DFT results

Task: estimate the PBE result for α-calcium digermanide (+3% biaxial strain in the (0001) plane).
Answer: average volume per atom 25.1 Å³/atom

Q: What does rigid-ion Morse (force field) give for titanium orthosilicate (space group C222₁, orthorhombic)?
A: The average volume per atom is 18.9 Å³/atom.

Q: What does PET-OMat-S (machine-learned potential) give for HfZrTi₂O₈ (space group C222, orthorhombic) (-2% uniaxial strain along [010])?
A: The average volume per atom is 12.9 Å³/atom.

Task: estimate the PBEsol result for PtHg₄ (space group Im3̄m, cubic).
Answer: average volume per atom 24.1 Å³/atom
Experiment gives it a volume of 23.83 Å³/atom (diffraction).

Q: What does PBE+D3(BJ) give for rhombohedral antimony triiodide (+0.5% biaxial strain in the (0001) plane)?
A: The average volume per atom is 40.7 Å³/atom.
Experiment gives unstrained SbI3 (R-3) a volume of 42.20 Å³/atom (diffraction).

Task: estimate the PBEsol result for GeSb2Te4 (space group R-3m) (+2.4% biaxial strain in the (0001) plane).
Answer: average volume per atom 29.2 Å³/atom

Q: What does PBEsol give for β-germanium nitride?
A: The average volume per atom is 12.6 Å³/atom.

Q: What does PBE give for SnSi₇Ge₈ (space group Cm, monoclinic) (-1.2% biaxial strain in the (100) plane)?
A: The average volume per atom is 22.4 Å³/atom.